Hf2ZrTiS8 (space group P2/m), neutral S vacancy (next to 2 Hf and 1 Zr), 24-atom cell by vdW-DF2 (remark: doubtful: the moment doesn't fit the electron count, so bands are partly filled on this k-mesh) -> M_tot per cell 1.094 μ_B, maximum local spin moment 0.336 μ_B
rhombohedral graphite (C) (space group R-3m), sheet, 2 layers by DFT-HSE06 (remark: doubtful) -> WF 4.33 eV [expt.: C (single-layer graphene, P63/mmc): work function = 4.57 eV (monolayer)]
CaPbMo₂O₈ (space group No. 82), neutral copper interstitial, 24-atom host supercell, chemical potentials taken from the elemental phases by DFT-PBEsol -> ΔEf 3.13 eV
ordered Cd₀.₄Zn₀.₆S (space group No. 160), (112̄0) slab, film thickness 7.8 Å by PBEsol+D3(BJ) -> conduction band minimum below the vacuum level 3.81 eV
ordered Ga₀.₅Al₀.₅Sb (space group No. 160), (112̄0) slab, film thickness 4.4 Å by DFT-HSE06 -> conduction band minimum below the vacuum level 3.58 eV
LiAg₃Br₄ (space group No. 12), (010) slab, film thickness 10.2 Å by DFT-PBE -> ionisation energy 5.50 eV
ordered InP₀.₅Sb₀.₅ (space group No. 156), neutral antimony-on-indium antisite (next to 1 P and 3 Sb), 36 atoms per supercell by SCAN (remark: doubtful) -> M_tot per cell 0.250 μ_B, maximum local spin moment 0.048 μ_B
B₅P₃As₂ (space group No. 44), sulfur incorporated on the phosphorus sublattice (site 2 of 2), with 6.67% sulfur by DFT-r2SCAN -> lattice constant a 3.284 angstrom, lattice parameter b 16.38 angstrom, c-axis lattice parameter 4.620 angstrom, average nearest-neighbor distance at the 4-coordinate dopant site 2.019 angstrom, atomic volume change ΔΩ/Ω0 -0.034 %
ordered Hf₀.₅Zr₀.₅N (space group No. 123), (110) slab, film thickness 9.1 Å by DFT-PBE -> ⟨dNN⟩ 2.217 angstrom, vertical distance between the film's topmost and bottommost nuclei 7.014 angstrom, smallest interatomic separation 2.135 angstrom
Nb3MoCN2 (space group I4mm), (100) surface, 6.5 Å film by PET-OMat-S (machine-learned potential) -> E_surf 1.30 J m-2
MgIn3 (space group Pm-3m), (111) surface, 10.7 Å film by DFT-PBE -> ⟨dNN⟩ 3.213 angstrom, vertical distance between the film's topmost and bottommost nuclei 7.988 angstrom, smallest interatomic separation 3.179 angstrom
MgCdZn₂O₄ (space group No. 156), neutral magnesium-on-zinc antisite (site 2 of 2), 32 atoms per supercell by HSE06@PBE -> calculated maximum gap around the Fermi energy 2.021 eV, calculated gap between the highest occupied and lowest unoccupied levels 2.021 eV
wurtzite cadmium(II) selenide (space group No. 186), (101̄0) slab, film thickness 3.8 Å by PET-MAD-S 1.6 (machine-learned potential) -> E_surf 0.29 J m-2
face-centered cubic titanium, (110) slab, film thickness 18.6 Å by DFT-PBEsol -> ⟨dNN⟩ 2.809 angstrom, vertical distance between the film's topmost and bottommost nuclei 16.96 angstrom, smallest interatomic separation 2.732 angstrom
MgCdZn₄O₅Cl (space group No. 1), close dopant pair by r²SCAN+D3(BJ)+SOC (remark: doubtful: it includes the strain energy of another functional's geometry) -> pair interaction energy (negative = attractive) 0.584 eV
In₂BSb₃ (space group No. 44) by PET-MAD-S 1.6 (machine-learned potential) -> V/N 28.3 Å3/atom